Relaxed structures from a DFT study of S on O's site in Al2O3 (R-3c); S relaxed off the site, like an interstitial beside a vacancy

They can include metastable forms, forms that only their symmetry keeps from distorting, and reference structures, such as a clean host or a free molecule. Many lattices were held, and may come from another functional.

A supercell with the defect (32 Al, 47 O and 1 S atoms, charge +4), relaxed in r2SCAN:
80
Lattice="-4.7539 -8.2341 0 -9.5079 0 0 -4.7539 -2.7447 -8.6536" pbc="T T T"
Al -14.24 -8.226 -8.43
Al -9.506 -8.244 -8.38
Al -11.874 -4.126 -8.377
Al -7.115 -4.122 -8.433
O -8.748 -4.23 -7.657
O -13.34 -9.581 -7.571
O -15.897 -8.304 -7.637
O -8.716 -6.767 -7.62
O -13.546 -6.743 -7.596
O -6.174 -5.45 -7.571
O -6.452 -2.62 -7.597
O -8.557 -9.634 -7.515
O -11.137 -8.341 -7.546
O -10.942 -5.493 -7.536
O -13.487 -4.189 -7.481
O -11.167 -2.632 -7.513
Al -11.926 -6.899 -6.785
Al -7.054 -6.834 -6.752
Al -9.453 -2.75 -6.8
Al -4.866 -2.735 -6.85
Al -16.527 -9.449 -6.387
Al -9.298 -5.509 -6.435
Al -11.884 -9.589 -6.259
Al -14.255 -5.478 -6.244
O -7.777 -5.61 -5.453
O -9.965 -4.032 -5.494
O -15.012 -9.764 -5.41
O -10.167 -9.674 -5.432
O -12.613 -8.176 -5.371
O -7.836 -8.132 -5.429
O -15.165 -6.873 -5.424
O -10.407 -6.707 -5.375
O -12.665 -5.768 -5.41
O -5.38 -3.903 -5.381
O -7.974 -2.73 -5.421
Al -11.181 -5.052 -4.91
Al -14.318 -8.256 -4.567
Al -9.465 -8.155 -4.568
Al -7.118 -4.143 -4.577
S -12.308 -3.26 -4.374
Al -9.363 -2.722 -4.152
Al -7.115 -6.851 -4.097
Al -12.026 -7.081 -3.973
Al -5.038 -2.546 -4.021
O -8.776 -6.96 -3.266
O -6.392 -5.352 -3.269
O -8.618 -4.131 -3.26
O -3.841 -3.878 -3.294
O -11.217 -2.739 -3.309
O -10.966 -8.287 -3.233
O -6.235 -8.224 -3.244
O -13.608 -6.983 -3.204
O -11.185 -5.453 -3.187
O -6.524 -2.843 -3.202
O -8.81 -1.256 -3.233
O -4.05 -1.228 -3.24
Al -9.473 -5.512 -2.38
Al -4.855 -5.577 -2.326
Al -7.191 -1.372 -2.327
Al -2.428 -1.248 -2.332
Al -14.292 -8.254 -1.903
Al -9.541 -8.225 -1.906
Al -7.166 -4.104 -1.905
Al -11.867 -4.184 -1.783
O -12.637 -8.352 -1.065
O -7.888 -8.33 -1.079
O -10.24 -6.752 -1.077
O -12.846 -5.52 -1.102
O -8.05 -5.488 -1.086
O -10.222 -4.217 -1.112
O -5.473 -4.233 -1.121
O -3.089 -2.647 -1.127
O -10.445 -1.38 -1.083
O -5.697 -1.368 -1.072
O -5.5 -6.771 -1.038
O -7.872 -2.628 -1.041
Al -11.884 -6.891 -0.285
Al -4.754 -2.739 -0.321
Al -7.158 -6.858 -0.243
Al -9.505 -2.749 -0.236

A supercell with the defect (64 Al, 95 O and 1 S atoms, charge +4), relaxed in r2SCAN:
160
Lattice="9.5079 -5.4894 -4.3268 0 10.9788 -4.3268 9.5079 5.4894 4.3268" pbc="T T T"
O 10.279 4.042 -7.48
O 10.461 6.824 -7.502
Al 9.384 5.493 -6.854
Al 12.012 7.014 -6.389
Al 9.483 2.742 -6.253
Al 7.099 6.874 -6.276
O 11.154 0.059 -5.374
O 8.578 1.373 -5.408
O 11.086 2.475 -5.403
O 8.868 4.312 -5.379
O 6.227 5.487 -5.414
O 13.52 6.718 -5.397
O 4.026 6.755 -5.404
O 8.841 6.755 -5.433
O 6.419 8.342 -5.434
O 11.184 8.311 -5.411
O 15.903 8.345 -5.405
O 8.592 9.592 -5.415
O 13.334 9.598 -5.403
Al 12.58 3.182 -4.911
Al 4.769 8.243 -4.65
Al 9.441 -0.037 -4.585
Al 7.092 4.096 -4.567
Al 9.54 8.282 -4.57
Al 14.263 8.252 -4.548
S 11.476 4.982 -4.363
Al 14.418 5.525 -4.153
Al 9.508 -2.753 -4.082
Al 7.12 1.365 -4.092
Al 4.756 5.483 -4.095
Al 2.383 9.606 -4.08
Al 7.171 9.61 -4.122
Al 11.901 9.621 -4.064
Al 16.615 9.592 -4.106
Al 11.742 1.156 -3.98
Al 9.237 5.662 -4.031
O 8.039 -0.012 -3.254
O 5.479 1.266 -3.253
O 7.87 2.871 -3.265
O 5.666 4.107 -3.25
O 15.157 4.118 -3.256
O 10.432 4.358 -3.291
O 12.557 5.503 -3.294
O 5.516 6.963 -3.274
O 8.066 8.214 -3.263
O 5.524 9.5 -3.322
O 7.866 11.091 -3.254
O 17.307 11.089 -3.264
O 7.866 -2.872 -3.244
O 10.236 -1.265 -3.236
O 12.816 -0.021 -3.225
O 10.165 1.254 -3.205
O 14.987 1.268 -3.242
O 12.589 2.796 -3.184
O 3.102 2.858 -3.23
O 3.12 5.383 -3.224
O 7.758 5.38 -3.211
O 17.361 5.376 -3.246
O 10.229 6.99 -3.238
O 14.989 6.977 -3.247
O 12.799 8.245 -3.23
O 3.303 8.251 -3.189
O 17.569 8.26 -3.226
O 10.244 9.497 -3.249
O 14.981 9.492 -3.243
O 3.106 11.088 -3.179
O 12.612 11.097 -3.239
O 10.434 12.354 -3.24
Al 2.333 6.812 -2.456
Al 4.827 10.981 -2.468
Al 7.118 -1.378 -2.427
Al 11.879 -1.355 -2.38
Al 4.754 2.745 -2.414
Al 14.3 2.722 -2.356
Al 7.147 6.868 -2.362
Al 16.644 6.862 -2.402
Al 9.511 10.985 -2.404
Al 14.256 10.977 -2.408
Al 9.399 2.649 -2.311
Al 11.851 6.995 -2.291
Al 4.952 8.224 -2.103
Al 4.764 0.004 -1.928
Al 9.485 -0.033 -1.911
Al 14.271 -0.008 -1.897
Al 2.379 4.088 -1.91
Al 7.089 4.124 -1.903
Al 16.636 4.123 -1.923
Al 14.268 8.249 -1.913
Al 9.482 8.26 -1.907
Al 7.164 12.378 -1.931
Al 11.879 12.353 -1.908
Al 11.896 4.06 -1.752
O 4.287 9.7 -1.159
O 3.829 -1.359 -1.073
O 1.647 -0.118 -1.062
O 6.411 -0.114 -1.099
O 11.151 -0.121 -1.082
O 15.911 -0.111 -1.086
O 4.033 1.487 -1.081
O 8.759 1.458 -1.056
O 13.528 1.485 -1.07
O 18.295 1.471 -1.06
O 1.447 2.727 -1.065
O 6.211 2.745 -1.086
O 10.924 2.723 -1.101
O 15.713 2.752 -1.08
O 4.036 4.04 -1.081
O 8.789 4.006 -1.123
O 13.544 4.023 -1.097
O 18.275 3.984 -1.083
O 6.388 5.619 -1.068
O 11.166 5.593 -1.09
O 15.904 5.604 -1.089
O 8.602 6.849 -1.087
O 13.328 6.864 -1.091
O 6.458 8.124 -1.104
O 15.918 8.124 -1.09
O 8.789 9.727 -1.082
O 13.532 9.723 -1.072
O 6.272 11.006 -1.1
O 10.967 10.981 -1.073
O 8.789 12.244 -1.087
O 11.161 13.842 -1.055
O 8.595 15.097 -1.062
O 3.834 7.019 -1.034
O 11.129 8.139 -1.048
Al 2.387 1.365 -0.302
Al 16.628 1.378 -0.259
Al 9.502 13.71 -0.253
Al 7.114 1.36 -0.236
Al 11.883 1.352 -0.215
Al 4.771 5.504 -0.209
Al 9.507 5.488 -0.226
Al 14.27 5.504 -0.23
Al 7.169 9.601 -0.241
Al 11.882 9.62 -0.223
Al 4.778 2.775 0.216
Al 9.506 10.975 0.236
Al 9.496 2.738 0.293
Al 14.259 2.739 0.268
Al 7.141 6.856 0.261
Al 11.884 6.863 0.297
O 3.12 2.68 1.039
O 5.677 1.392 1.071
O 15.172 1.374 1.083
O 7.853 2.646 1.085
O 12.6 2.644 1.076
O 5.483 4.24 1.087
O 10.24 4.226 1.078
O 14.979 4.228 1.077
O 8.058 5.483 1.08
O 12.804 5.488 1.087
O 10.234 6.744 1.093
O 7.853 8.345 1.082
O 10.432 9.614 1.099
O 10.217 12.469 1.068
Al 7.126 4.127 1.923
Al 11.884 4.118 1.933
Al 9.501 8.232 1.924
Al 9.504 5.486 2.41

A supercell with the defect (32 Al, 47 O and 1 S atoms, charge +4), relaxed in HSE06:
80
Lattice="-4.7509 -8.2288 0 -9.5018 0 0 -4.7509 -2.7429 -8.6486" pbc="T T T"
Al -14.231 -8.221 -8.417
Al -9.5 -8.239 -8.364
Al -11.867 -4.125 -8.362
Al -7.111 -4.12 -8.42
O -13.332 -9.575 -7.56
O -15.888 -8.299 -7.626
O -8.71 -6.763 -7.61
O -13.538 -6.738 -7.585
O -6.169 -5.446 -7.56
O -8.743 -4.228 -7.648
O -6.449 -2.618 -7.585
O -8.552 -9.629 -7.501
O -11.131 -8.335 -7.533
O -10.936 -5.489 -7.523
O -13.479 -4.186 -7.469
O -11.161 -2.63 -7.501
Al -11.92 -6.894 -6.773
Al -9.448 -2.749 -6.791
Al -4.864 -2.734 -6.84
Al -7.048 -6.83 -6.741
Al -16.516 -9.443 -6.375
Al -9.291 -5.505 -6.425
Al -11.878 -9.582 -6.246
Al -14.246 -5.473 -6.232
O -9.957 -4.029 -5.484
O -15.001 -9.757 -5.401
O -10.16 -9.666 -5.422
O -12.606 -8.171 -5.36
O -7.831 -8.126 -5.419
O -15.155 -6.868 -5.413
O -10.4 -6.702 -5.365
O -12.657 -5.766 -5.399
O -7.771 -5.607 -5.443
O -5.377 -3.898 -5.372
O -7.969 -2.729 -5.411
Al -11.174 -5.048 -4.902
Al -14.31 -8.251 -4.559
Al -9.458 -8.148 -4.56
Al -7.114 -4.142 -4.57
S -12.295 -3.256 -4.354
Al -7.111 -6.847 -4.087
Al -9.353 -2.719 -4.144
Al -12.02 -7.077 -3.962
Al -5.04 -2.539 -4.012
O -8.77 -6.956 -3.257
O -6.387 -5.348 -3.26
O -8.613 -4.128 -3.252
O -3.832 -3.863 -3.299
O -11.215 -2.736 -3.306
O -10.96 -8.282 -3.223
O -6.231 -8.217 -3.234
O -13.601 -6.978 -3.193
O -11.18 -5.448 -3.178
O -6.523 -2.841 -3.192
O -8.805 -1.254 -3.224
O -4.047 -1.226 -3.233
Al -9.468 -5.509 -2.374
Al -4.857 -5.578 -2.313
Al -7.188 -1.37 -2.318
Al -2.427 -1.247 -2.324
Al -14.283 -8.25 -1.894
Al -9.536 -8.221 -1.898
Al -7.164 -4.102 -1.896
Al -11.86 -4.184 -1.767
O -12.63 -8.347 -1.056
O -7.884 -8.326 -1.071
O -10.234 -6.748 -1.07
O -12.84 -5.518 -1.094
O -8.046 -5.485 -1.079
O -10.215 -4.215 -1.103
O -5.471 -4.231 -1.114
O -3.088 -2.647 -1.12
O -10.44 -1.38 -1.074
O -5.694 -1.367 -1.064
O -5.498 -6.768 -1.027
O -7.868 -2.626 -1.033
Al -11.877 -6.888 -0.278
Al -4.752 -2.739 -0.317
Al -7.155 -6.854 -0.236
Al -9.499 -2.747 -0.228

A supercell with the defect (32 Al, 47 O and 1 S atoms, charge +4), relaxed in PBEsol:
80
Lattice="-4.7727 -8.2666 0 -9.5455 0 0 -4.7727 -2.7555 -8.6721" pbc="T T T"
Al -14.297 -8.258 -8.438
Al -9.544 -8.276 -8.391
Al -11.921 -4.143 -8.384
Al -7.144 -4.138 -8.441
O -8.786 -4.247 -7.668
O -13.391 -9.617 -7.579
O -11.183 -8.375 -7.555
O -15.963 -8.34 -7.648
O -13.603 -6.766 -7.603
O -8.75 -6.792 -7.634
O -6.197 -5.47 -7.579
O -6.48 -2.628 -7.605
O -8.59 -9.672 -7.527
O -10.985 -5.513 -7.538
O -13.541 -4.207 -7.488
O -11.214 -2.643 -7.52
Al -4.883 -2.745 -6.859
Al -11.976 -6.928 -6.792
Al -7.082 -6.864 -6.763
Al -9.491 -2.759 -6.81
Al -16.597 -9.491 -6.387
Al -9.334 -5.532 -6.44
Al -11.93 -9.628 -6.262
Al -14.315 -5.498 -6.246
O -7.807 -5.635 -5.457
O -10.001 -4.044 -5.495
O -15.072 -9.806 -5.413
O -10.205 -9.712 -5.44
O -12.663 -8.208 -5.377
O -7.868 -8.161 -5.434
O -15.228 -6.901 -5.428
O -10.451 -6.736 -5.38
O -12.722 -5.793 -5.407
O -5.4 -3.915 -5.385
O -8.009 -2.741 -5.427
Al -11.227 -5.07 -4.919
Al -14.374 -8.289 -4.573
Al -9.503 -8.187 -4.574
Al -7.149 -4.159 -4.584
S -12.357 -3.27 -4.384
Al -7.144 -6.878 -4.095
Al -9.402 -2.734 -4.148
Al -12.073 -7.109 -3.969
Al -5.06 -2.554 -4.018
O -8.811 -6.99 -3.264
O -6.418 -5.37 -3.269
O -8.651 -4.149 -3.259
O -3.856 -3.889 -3.293
O -11.259 -2.755 -3.306
O -11.004 -8.324 -3.234
O -6.257 -8.256 -3.243
O -13.665 -7.012 -3.204
O -11.235 -5.474 -3.185
O -6.557 -2.856 -3.202
O -8.846 -1.258 -3.233
O -4.062 -1.232 -3.244
Al -9.513 -5.535 -2.382
Al -4.872 -5.595 -2.33
Al -7.221 -1.377 -2.327
Al -2.436 -1.255 -2.333
Al -14.349 -8.285 -1.896
Al -9.577 -8.258 -1.9
Al -7.197 -4.122 -1.899
Al -11.914 -4.198 -1.782
O -12.687 -8.387 -1.06
O -7.918 -8.365 -1.072
O -10.28 -6.778 -1.072
O -12.899 -5.542 -1.1
O -8.084 -5.51 -1.08
O -10.26 -4.235 -1.108
O -5.494 -4.249 -1.118
O -3.1 -2.655 -1.122
O -10.487 -1.386 -1.077
O -5.721 -1.373 -1.068
O -5.521 -6.795 -1.033
O -7.901 -2.637 -1.034
Al -11.932 -6.917 -0.281
Al -4.771 -2.75 -0.319
Al -7.186 -6.884 -0.239
Al -9.543 -2.758 -0.23
